Crystal, Symmetry, System, Functional, Remark, Volume per atom [A^3/atom], experiment
C15 Au2Pb, -, -, DFT-PBEsol, -, 20.9, volume = 20.75 Å³/atom (diffraction)
Hf3TiVN5, Imm2, -, PET-MAD-S 1.6 (machine-learned potential), -, 10.7, -
K2PbClF6, Fm-3m, -, DFT (r2SCAN), -, 21.3, -
ordered Si0.5Ge0.25Sn0.25, R3m, uniaxial strain ε = -0.5% along [11-20], CHGNet 0.3.0 (machine-learned potential), doubtful: it relaxed to a cell whose proportions differ from the given one's by over 8%, 24.5, -
ordered Sn0.75Si0.25O2, C2/m, -, DFT (r2SCAN), -, 10.9, -
Ti3GeO8, P3m1, -1% equibiaxial strain in (11-20), GFN1-xTB (tight binding), "doubtful: the cells may differ in a second way, such as a distortion that only some of them made, so their differences needn't come from the stated change", 20.4, -
Ga4TeSeS2, P3m1, -, PBE+D3(BJ), -, 24.4, -
SiGe, C2/c, -, PET-MAD-S 1.6 (machine-learned potential), -, 21.4, -
WAg, Pm-3m, under 8 GPa pressure, DFT (r2SCAN), -, 15.8, -
Cd2ZnSe3, I-4m2, +2% biaxial strain in the (001) plane, DFT-PBE, -, 28.0, -
In3Ga2N3As2, Imm2, -, PET-OMAD-S (machine-learned potential), -, 17.8, -
YGaPb, P-62m, -, DFT-PBEsol, -, 24.0, -
TiWO5, I4mm, -, PET-OMAD-S (machine-learned potential), -, 17.4, -
ordered W0.25Mo0.75S2, Imm2, -1% equibiaxial strain in (010), PBE+D3(BJ), -, 17.0, -
InVO3, R3c, uniaxial strain ε = -1.2% along [0001], PET-OMat-S (machine-learned potential), -, 11.8, -
Na2Pt, P6_3/mmc, -, MACE-MPA-0 (machine-learned potential), -, 21.5, -
TaNbO5, Pmn2_1, -1.5% equibiaxial strain in (001), SevenNet-0 (machine-learned potential), -, 14.2, -
HfSnSe4, R-3m, under 6 GPa pressure, DFT-PBEsol, -, 20.7, -
ordered Si2.5Ge0.5N4, Pm, -, DFT-PBEsol, -, 10.8, -
α-Zr, P63/mmc, -, PET-MAD-S 1.6 (machine-learned potential), -, 23.6, volume = 23.28 Å³/atom (diffraction)
6H-SiC, -, -, DFT-PBEsol, -, 10.3, "volume = 10.36 Å³/atom (6-layer polytype, diffraction)"
ordered Ga0.5Al0.5P, P3m1, -, GFN1-xTB (tight binding), -, 21.9, -
Ba2HgGa2O6, R-3m, -, MACE-MPA-0 (machine-learned potential), -, 18.0, -
GdPd2P2, I4/mmm, -, DFT-PBE, -, 16.9, -
gamma-CuI, -, under 2 GPa pressure, PBEsol+U, -, 25.9, CuI (F-43m) at ambient pressure: volume = 27.74 Å³/atom (diffraction)
InBP2, P-4m2, -, DFT-PBEsol, -, 17.5, -
GaAlN2, P3m1, -2.4% biaxial strain in the (0001) plane, revPBE, -, 11.2, -
InVO4, Cmmm, -, vdW-DF-C09, -, 11.4, InVO4 (Cmcm): volume = 13.53 Å³/atom (diffraction)
InGaZnO4, R3m, uniaxial strain ε = +1.6% along [11-20], PET-MAD-S 1.6+D3(BJ) (machine-learned potential), -, 11.6, -
Ba2PbSnO6, Fm-3m, -, DFT-PBEsol, -, 15.4, -
CdCl2-type NiCl2, R-3m, -3% biaxial strain in the (0001) plane, DFT (LDA), -, 17.2, unstrained NiCl2 (R-3m): volume = 20.31 Å³/atom (diffraction)
Mo3SiC4, P-43m, -, TPSS, -, 12.3, -